- triclinic Sr2Au2InAg (P1, no. 1): hybrid DFT (HSE06) calculated E_gap 0.00 eV
- Zr3Se4TeS (Cm): rVV10 (remark: doubtful: the gap is so narrow that the bands may be inverted) average electron effective mass 0.50 mₑ
- tetragonal BaZn3Al4 (P4/mmm, no. 123), in the CaZn3Al4 lattice: DFT-LDA DOS within ~0.2 eV of EF 0.302 states/eV per atom
- CsRbZnSe (F-43m): TASK hole conductivity effective mass (directional harmonic mean) 1.127 mₑ
- triclinic ordered Al2Te0.5S2.5 (P1, no. 1): DFT (r2SCAN) formation energy from the elements -1.11 eV/atom
- tetragonal InB4P4Sb (I-4, no. 82): PET-OMAD-S (machine-learned potential) atomic volume 14.8 Å^3/atom
- InGaAl3P5 (Imm2): hybrid DFT (HSE06) atomic volume 21.4 Å^3/atom
- hexagonal MgRhSi (P-62m, no. 189): DFT (PBEsol) (remark: doubtful) e-ph resistivity at 300 K (I ∥ ab) 74.90 μΩ·cm, c-axis electron-phonon resistivity at 300 K 44.86 μΩ·cm, λ 1.081, mean free path of electrons at 300 K 3.322 nm
- 1T-hafnium(IV) sulfide: QSGW calculated E_gap 2.25 eV [lab value: band gap = 2.0 eV (indirect)]
- vanadium(IV) oxide(R), under uniaxial strain of -1% in the [110] direction: DFT (r2SCAN) atomic volume 9.7 Å^3/atom [lab value: unstrained VO2 (P42/mnm): volume = 9.77 Å³/atom (diffraction)]
- orthorhombic sodium tin tribromide (NaSnBr3) (Cmc2_1, no. 36), (010) biaxial strain, ε = +1%: r²SCAN+rVV10 ΔE vs. the undeformed cell 0.516 meV atom⁻¹, mean in-plane normal stress in the tension-positive convention 0.259 GPa
- hexagonal NaGeAs (P6_3mc, no. 186), in the NaGeP lattice: B3PW91 calculated E_gap 1.52 eV